Zr₅Pb₃Sb (P6₃/mcm, hexagonal), aluminum atom occupying a lead lattice site, 1 of 12 replaced
functional: r²SCAN+SOC
DOS within ~0.4 eV of E_F: 0.500 states/eV per atom

TiCoNi₂Si₂ (P2₁/m, monoclinic), neutral titanium on the silicon site (7-fold site), 24 atoms per supercell
functional: DFT (r2SCAN)
DOS within ~0.4 eV of E_F: 0.604 states/eV per atom

Ru₁₂Al₂Ga (I4/m, tetragonal)
functional: DFT (PBEsol)
DOS within ~0.4 eV of E_F: 1.159 states/eV per atom
formation energy referenced to the I4/m phases of Ru₄Ga and Ru₄Al: -1.099 meV atom⁻¹

TiIrGe (Pnma, orthorhombic), neutral hydrogen interstitial defect, 24 atoms per supercell
functional: DFT (PBEsol)
DOS within ~0.4 eV of E_F: 0.638 states/eV per atom

Sr2Cu4AsSb3 (P-4m2), neutral Cu vacancy (site 3 of 3), 30-atom cell
functional: DFT (r2SCAN)
DOS within ~0.4 eV of E_F: 0.331 states/eV per atom

ScHf₃Te₈ (C2/m, monoclinic), neutral scandium on the hafnium site (site 1 of 2), 24 atoms per supercell
functional: r²SCAN+D3(BJ)
remark: doubtful: a label or description may not fit the structure that was computed
DOS within ~0.4 eV of E_F: 0.328 states/eV per atom

Ti₂Ir₆B (P4/mmm, tetragonal), ruthenium atom occupying an iridium lattice site (13-fold site), 1 of 24 replaced
functional: HISS
DOS within ~0.4 eV of E_F: 0.236 states/eV per atom

Hf₄TaNb₃N₈ (Pm, monoclinic), neutral missing hafnium atom (site 2 of 4), 32 atoms per supercell
functional: hybrid DFT (HSE06)
DOS within ~0.4 eV of E_F: 0.272 states/eV per atom

alpha-Ti (P63/mmc), Ga substituting for Ti, 5.56% Ga
functional: DFT (PBEsol)
DOS within ~0.4 eV of E_F: 1.222 states/eV per atom

Sc₈P₃Te₃S (R3̄m, rhombohedral), neutral interstitial sulfur, 30 atoms per supercell
functional: DFT (r2SCAN)
DOS within ~0.4 eV of E_F: 0.466 states/eV per atom

In₃Sn₃Se₈ (R3̄m, rhombohedral), neutral helium interstitial defect, 28 atoms per supercell
functional: OFR2
DOS within ~0.4 eV of E_F: 0.378 states/eV per atom

Ra₂VNbO₆ (I4/mmm, tetragonal), lanthanum atom occupying a radium lattice site, 1 of 6 replaced
functional: DFT (PBEsol)
remark: not the ground state
DOS within ~0.4 eV of E_F: 0.327 states/eV per atom
DOS spin polarization near E_F: 54.53 %
total spin magnetic moment of the cell: 6.253 μB
largest atomic spin magnetic moment: 1.480 μB

Cu4ZnAl3 (Pmma), neutral Zn vacancy, 32-atom cell
functional: DFT (PBEsol)
DOS within ~0.4 eV of E_F: 0.237 states/eV per atom

β-Hg (I4/mmm), neutral Hg vacancy, 32-atom cell
functional: vdW-DF2
DOS within ~0.4 eV of E_F: 0.193 states/eV per atom

Ta₄Nb₃V (P4/mmm, tetragonal), lead atom occupying a niobium lattice site (14-fold site), 1 of 12 replaced
functional: rev-vdW-DF2
DOS within ~0.4 eV of E_F: 1.257 states/eV per atom

Ag₂TcI₆ (R3̄, rhombohedral), rhenium atom occupying a technetium lattice site, 1 of 4 replaced
functional: rVV10
DOS within ~0.4 eV of E_F: 0.579 states/eV per atom
DOS spin polarization near E_F: -13.46 %
largest atomic spin magnetic moment: 2.121 μB

YCo2SiP (I4mm), S substituting for P, 1 in 5
functional: hybrid DFT (HSE06)
DOS within ~0.4 eV of E_F: 0.310 states/eV per atom
DOS spin polarization near E_F: -1.17 %
total spin magnetic moment of the cell: 7.732 μB
largest atomic spin magnetic moment: 1.006 μB

Y2Co12P7 (P-6), Ta substituting for Y (15-fold site), 1 in 4
functional: DFT (PBEsol)
DOS within ~0.4 eV of E_F: 0.726 states/eV per atom
DOS spin polarization near E_F: -15.38 %
total spin magnetic moment of the cell: 9.049 μB
largest atomic spin magnetic moment: 0.821 μB

tricopper silicide (C2/m, monoclinic), neutral carbon interstitial defect, 32 atoms per supercell
functional: rev-vdW-DF2
DOS within ~0.4 eV of E_F: 0.269 states/eV per atom

Hf₂NiAl₃ (P6₃/mmc, hexagonal)
functional: DFT (LDA)
DOS within ~0.4 eV of E_F: 0.843 states/eV per atom

La₂YGaN (P4/mmm, tetragonal), neutral interstitial yttrium, 30 atoms per supercell
functional: DFT (PBEsol)
DOS within ~0.4 eV of E_F: 0.546 states/eV per atom

Ca₂Ni₃CuSi₂ (P3m1, trigonal), neutral missing silicon atom (next to 3 Cu and 3 Ni), 32 atoms per supercell
functional: HISS
DOS within ~0.4 eV of E_F: 0.355 states/eV per atom

Ti₂ZrMoS₈ (C2/m, monoclinic)
functional: rVV10
DOS within ~0.4 eV of E_F: 0.425 states/eV per atom
DOS spin polarization near E_F: 31.62 %
largest atomic spin magnetic moment: 1.051 μB

UPtAl (P6̄2m, hexagonal)
functional: hybrid DFT (HSE06)
DOS within ~0.4 eV of E_F: 0.420 states/eV per atom
DOS spin polarization near E_F: 5.77 %
largest atomic spin magnetic moment: 2.075 μB
experimental value: ordered moment = 1.16 μB (for U, 2 K, polarized neutron diffraction)

Mg₂LaAs₂ (P3̄m1, trigonal), potassium atom occupying a lanthanum lattice site, 1 of 9 replaced
functional: MS2
DOS within ~0.4 eV of E_F: 0.302 states/eV per atom

Heusler Co₂FeSi, lead atom occupying an iron lattice site, 1 of 8 replaced
functional: DFT (PBEsol)
DOS within ~0.4 eV of E_F: 1.007 states/eV per atom
total spin magnetic moment of the cell: 38.78 μB
largest atomic spin magnetic moment: 2.737 μB

Sc₂Pd₈Te (P4/mmm, tetragonal), yttrium atom occupying a scandium lattice site, 1 of 6 replaced
functional: DFT (PBEsol)
DOS within ~0.4 eV of E_F: 0.296 states/eV per atom

ZrCuAl2 (C2/m), neutral Cu-on-Al antisite, 36-atom cell
functional: DFT (PBEsol)
DOS within ~0.4 eV of E_F: 0.426 states/eV per atom

WMoPt₂ (P4/mmm, tetragonal), neutral missing molybdenum atom, 32 atoms per supercell
functional: DFT (r2SCAN)
remark: doubtful: the average over energy may be far from the value at the Fermi level itself, and can even change the other way
DOS within ~0.4 eV of E_F: 0.707 states/eV per atom

2H-niobium disulphide, tungsten atom occupying a niobium lattice site, 1 of 8 replaced
functional: r²SCAN-L
remark: doubtful: the cells may differ in a second way, such as a distortion that only some of them made, so their differences needn't come from the stated change
DOS within ~0.4 eV of E_F: 0.614 states/eV per atom

Hf5ZrC3N3 (Amm2), neutral Zr-on-Hf antisite (next to 4 C and 2 N), 24-atom cell
functional: MS0
DOS within ~0.4 eV of E_F: 0.213 states/eV per atom

Ba₂Ag₃Al₄Sn (P4̄m2, tetragonal), neutral silver on the aluminum site (site 2 of 3), 30 atoms per supercell
functional: r²SCAN+SOC
DOS within ~0.4 eV of E_F: 0.502 states/eV per atom